## aluminum antimonide, +1.8% [001]/[110] shear strain
HSEsol results
calculated band-gap energy: 1.66 eV
measured: unstrained AlSb (F-43m): band gap = 1.58 eV (indirect)

## Sr (space group Fm-3m)
HSE03 results
calculated band-gap energy: 0.00 eV
measured: band gap = 0 eV (a metal, no gap)

## 3C-silicon carbide (space group #216)
r2SCAN results
calculated band-gap energy: 1.75 eV
measured: band gap = 2.2 eV (3C, bulk)

## rock-salt calcium telluride (space group #225), biaxially strained by +2% in the (001) plane, cell otherwise fixed
GW (G0W0 from PBE) results
calculated band-gap energy: 2.89 eV
measured: unstrained CaTe (Fm-3m): optical gap = 4.1 eV

## Zn2SeTe (space group #115)
r2SCAN+D3(BJ) results
calculated band-gap energy: 1.53 eV
measured: ZnSe0.5Te0.5 (alloy, F-43m): band gap = 2.12 eV

## titanium molybdenum carbide (TiMoC) (space group #160), in the TiTaC lattice
PBEsol results
calculated band-gap energy: 0.00 eV

## LaSF (space group P4/nmm), +1.5% biaxial strain in the (001) plane
PBE0@PBE results
calculated band-gap energy: 3.30 eV
measured: unstrained LaSF (P4/nmm): band gap = 2.71 eV (powder, diffuse reflectance)

## tungsten vanadium carbide (WVC2) (space group #164)
revPBE results
calculated band-gap energy: 0.00 eV

## LiO3Br (space group #160)
GW (G0W0 from LDA) results
calculated band-gap energy: 6.43 eV

## AlBP2 (space group #115), at a pressure of 10 GPa
HSEsol results
calculated band-gap energy: 0.94 eV

## cesium auride (space group #221), ε_biax = -1% in the (001) plane
HSE06 results
calculated band-gap energy: 0.98 eV
measured: unstrained CsAu (Pm-3m): optical gap = 2.6 eV (optical absorption)

## strontium fluoride (space group #225), in the HgF2 lattice
optB88-vdW results
calculated band-gap energy: 7.31 eV

## hafnium vanadium nitride (Hf3VN4) (space group #221)
HSE06 results
remark: not the ground state
calculated band-gap energy: 0.00 eV

## titanium palladium silicide (TiPdSi) (space group #216)
r2SCAN results
calculated band-gap energy: 0.88 eV

## Na-Li-Bi compound NaLi2Bi (space group #225), in the NaLi2Sb lattice
WC results
calculated band-gap energy: 0.42 eV

## magnesium zinc oxide (Mg3ZnO4) (space group #221), ε_biax = -3% in the (001) plane
PBE results
calculated band-gap energy: 2.10 eV

## InBP2 (space group #115)
PBE results
remark: doubtful: the gap is so narrow that the bands may be crossed or inverted
calculated band-gap energy: 0.11 eV

## lithium zinc nitride (space group #216), ε_biax = +1.5% in the (111) plane
LDA results
calculated band-gap energy: 0.83 eV
measured: unstrained LiZnN (F-43m): band gap = 1.91 eV (at an unstated temperature)

## barium selenide (space group #225), in the PbSe lattice
HSE06 results
calculated band-gap energy: 2.28 eV
measured: unstrained BaSe (cubic): band gap = 3.6 eV (70 K, direct)

## Ag-Cu-Al compound AgCuAl2 (space group #123)
PBE results
calculated band-gap energy: 0.00 eV

## Pt2GeSi (space group #123), in the Ru2GeSi lattice
LDA (VWN) results
calculated band-gap energy: 0.00 eV

## NaCl-type sodium bromide
PBEsol+D3(BJ) results
calculated band-gap energy: 4.26 eV
measured: band gap = 7.5 eV (NaCl structure, approximate value)

## wurtzite magnesium oxide
HSE06 results
calculated band-gap energy: 5.09 eV
measured: MgO (magnesia, Fm-3m): band gap = 7.8 eV

## lithium fluoride
PBE0@PBE results
calculated band-gap energy: 12.29 eV
measured: band gap = 13.7 eV (single crystal, direct)